DFT results

When a sheet of TaSnTe4 is calculated with DFT (r2SCAN), the heat of formation is -0.25 eV atom⁻¹.
We ran DFT-PBEsol on tetragonal Ba2YCu3O8 (space group P4/mmm) (external pressure of 2 GPa) and found that its average DOS within approximately ±0.4 eV of the Fermi level is 0.505 states/eV per atom.
When trigonal Ti2S (space group P-3m1) is calculated with DFT (LDA), the V/N is 15.3 Å^3/atom. In the lab, Ti2S (Pnnm) shows a volume of 14.72 Å³/atom (diffraction).
We ran PET-OMat-S (machine-learned potential) on LaRu2Si2 (space group I4/mmm) (remark: without LO-TO splitting) and found that its maximum zone-center phonon frequency (no LO-TO splitting) is 382 1/cm.
We ran hybrid DFT (HSE06) on tetragonal HfZr2TiO8 (space group I-42m) (-2% (110) biaxial strain) and found that its calculated minimum direct band gap is 5.215 eV.
We ran HSE06@PBE on rhombohedral YAl3O6 (space group R3) (using the InAl3O6 cell parameters) and found that its calculated minimum direct band gap is 7.282 eV.
We ran MACE-MPA-0 (machine-learned potential) on orthorhombic Sr2Mn2O5 (space group Pbam) ((010) in-plane biaxial strain of +1.5%, no out-of-plane cell relaxation) (remark: not the ground state) and found that its energy difference ΔE with respect to the unstrained lattice is 3.943 meV/atom and its half-trace of the in-plane stress tensor (compression negative) is 3.067 GPa.
We ran DFT-PBEsol on trigonal VSi2C2Sn (space group P3m1) and found that its average DOS within approximately ±0.2 eV of the Fermi level is 0.457 states/eV per atom and its highest spin magnetic moment among all atomic sites is 1.145 μ_B.
When monoclinic PbCr4O9 (space group P2/c) is calculated with PBE+U, the highest spin magnetic moment among all atomic sites is 2.960 μ_B.
When tetragonal BaSrHf2O6 (space group P4/mmm) (-0.8% (001) biaxial strain) is calculated with HSE06@PBE, the calculated energy gap is 5.36 eV.
When rhombohedral BiSb3Se3Te3 (space group R3m) is calculated with PBE+D3, the calculated minimum direct band gap is 0.203 eV.
We ran GFN1-xTB (tight binding) on In5P4As (space group R3m) and found that its Voigt–Reuss–Hill shear modulus is 22.18 GPa, its VRH Young's modulus is 59.69 GPa, its stiffness matrix element C11 is 98.90 GPa, its stiffness matrix element C12 is 50.28 GPa, its stiffness matrix element C13 is 44.28 GPa and its stiffness matrix element C33 is 105.0 GPa.
When rhombohedral Al5B2P7 (space group R3m) is calculated with DFT-PBEsol, the orientationally averaged effective hole mass (harmonic average) is 0.345 m_0.
When a sheet of PtO2 is calculated with HSE06@PBE, the CBM depth below vacuum is 4.97 eV.
We ran DFT-PBEsol on trigonal Y2Sc3InN6 (space group P3m1) and found that its density ρ is 5.690 g cm⁻³, its mean NN distance is 2.295 angstrom, its a-axis length is 3.289 angstrom, its cell parameter along the c axis is 15.94 angstrom and its average nearest-neighbor distance at the 6-coordinate In site is 2.330 angstrom.
When orthorhombic lanthanum scandate (space group Pnma) (ε_[001] = -1.5%, uniaxial) is calculated with DFT-PBEsol, the energy difference ΔE with respect to the unstrained lattice is 1.895 meV/atom and the tension-positive uniaxial stress is -3.048 GPa.